Calculated properties

Task: estimate the DD-PBE0 result for perchlorobenzene (P2₁/c, #14) (+0.5% biaxial strain in the (100) plane).
Answer: theoretical E_g 6.1 eV

Q: What does AM05 give for MnFe3Ga4 (P4/mmm)?
A: The theoretical E_g is 0.0 eV.

Q: What does r²SCAN give for ZrTiW₂C₃ (Cm, #8)?
A: The average DOS within approximately ±0.2 eV of the Fermi level is 0.384 states/eV per atom.

Q: What does MACE-MPA-0 (machine-learned potential) give for MgNi4Ga3 (R-3m)?
A: The volume per atom is 13 Å³ per atom.

Q: What does r²SCAN give for diniobium pentoxide (Pbam, #55)?
A: The volume per atom is 17 Å³ per atom.
As measured, Nb2O5 (C2/c) has a volume of 11.91 Å³/atom (diffraction).

Q: What does GGA-PBEsol give for PuO (R-3m) (+2.4% uniaxial strain along [1-100], other dimensions held)?
A: The net spin moment is 0.0 Bohr magnetons per atom.

Task: estimate the rMS-RPBEl result for SrAl₂HfO₆ (P6̄m2, #187) (remark: doubtful: it includes the strain energy of another functional's geometry).
Answer: E_f -2.0 eV/atom

Q: What does HSE06+D3 give for PN₂Cl₅ (P1, #1) (remark: doubtful)?
A: The electron effective mass m* is 2.82 m_e.

Q: What does GGA-PBEsol give for Mg2AgAlTe4 (I-42m) (-1.5% biaxial strain in the (100) plane, other dimensions held)?
A: The electron effective mass m* is 0.14 m_e.

Task: estimate the r²SCAN result for Y₃LuS₄Te₂ (P1̄, #2) (P-1 order with 36% unlike pairs).
Answer: E_f -2.2 eV/atom

Q: What does r²SCAN give for ordered Zr₀.₇₅Hf₀.₂₅O₂ (Pmm2, #25)?
A: The volume per atom is 11 Å³ per atom.

Q: What does PBEsol+DMFT give for L12 Fe3Ga (Pm-3m) (-0.75% uniaxial strain along [111])?
A: The theoretical E_g is 0.0 eV.

Q: What does GGA-PBEsol give for UTcC₂ (Pnma, #62)?
A: The average DOS within approximately ±0.4 eV of the Fermi level is 1.160 states/eV per atom.

Q: What does SevenNet-0 (machine-learned potential) give for Fe₃CoMn₂ (C2/m, #12)?
A: The modulus of rigidity (Hill average) is 74.73 GPa, the VRH Young's modulus is 198.4 GPa, the ν_H is 0.328, the speed of sound (longitudinal, polycrystalline) is 5.778 km/s, the transverse wave speed c_T in a polycrystalline solid is 2.926 km/s and the Debye temperature from elastic wave velocities is 443.6 K.

Task: estimate the PET-OMat-S (machine-learned potential) result for YNi3Al2 (Cmmm).
Answer: modulus of rigidity (Hill average) 64.26 GPa, VRH Young's modulus 164.0 GPa, ν_H 0.276, speed of sound (longitudinal, polycrystalline) 5.930 km/s, transverse wave speed c_T in a polycrystalline solid 3.298 km/s and Debye temperature from elastic wave velocities 444.0 K

Q: What does LDA give for Mg₂InN (R3̄m, #166)?
A: The frequency of the lowest Γ-point optical mode (negative values denote imaginary frequencies) is 49.12 cm⁻¹.